Calculated properties

[PBEsol+SOC] monoclinic UIr in P2₁/c, +4.5% uniaxial strain along [010], other dimensions held (remark: doubtful): net magnetic moment μ = 0.51 μB per atom [observed: unstrained UIr (P21/c): saturation moment per atom = 0.25 μB (2 K, magnetisation along the easy axis)]
[WC] CrMn2Pt in Fm-3m, on the lattice of CrMn2Co (remark: doubtful): near-Fermi-level density of states (DOS, window half-width ≈ 0.2 eV) = 1.139 states/eV per atom, mean Fermi velocity ⟨v_F⟩ = 2.064 10⁵ m/s, spin polarization ratio near the Fermi energy = 17.63 %, largest on-site spin moment = 3.045 μB
[DFT-PBEsol] orthorhombic LaTaN₂O in Fmmm, +3% uniaxial strain along [100], other dimensions held: directional harmonic mean hole mass ⟨1/m_h*⟩⁻¹ = 0.303 m₀, energy difference ΔE with respect to the unstrained lattice = 13.08 meV atom⁻¹, uniaxial stress (tension positive) = 10.67 GPa
[PET-OMat-S (machine-learned potential)] orthorhombic In₃Al₂N₄As in Imm2 (remark: without LO-TO splitting): highest optical phonon frequency at Γ = 588 cm⁻¹